First-principles data

La₃O₆Sn in R-3 | r²SCAN | V/N 17.5 Å^3/atom
cerussite (PbCO3) in Pnma | r²SCAN | V/N 13.5 Å^3/atom [observed: volume = 13.54 Å³/atom (diffraction)]
tritin tetroxide in P4₂/mbc | r²SCAN | V/N 16.7 Å^3/atom
ordered Hg₀.₅Cd₀.₅S in P-4m2 | r²SCAN+rVV10 | V/N 25.3 Å^3/atom
A15 RhV₃ | r²SCAN | V/N 13.4 Å^3/atom [observed: volume = 13.54 Å³/atom (diffraction)]
Ga₂N₄Sr₃ in Pnna | r²SCAN | V/N 16.1 Å^3/atom
FK₅La₄O₁₆Si₄ in I-4 | r²SCAN | V/N 14.4 Å^3/atom
CuHo₂O₁₄S₂Te₂ in P-1 | r²SCAN | V/N 13.2 Å^3/atom [observed: volume = 13.33 Å³/atom (298 K, diffraction)]
AlPSe₄ in P-42c | r²SCAN+rVV10 | V/N 27.5 Å^3/atom
In₂S₂Te in I4₁md | r²SCAN+rVV10 | V/N 31.0 Å^3/atom
weberite-type Ag₂O₇Te₂ | r²SCAN | V/N 12.9 Å^3/atom
Ba₂S₃Zn in Pnma | r²SCAN+rVV10 | V/N 26.4 Å^3/atom [observed: volume = 26.74 Å³/atom (diffraction)]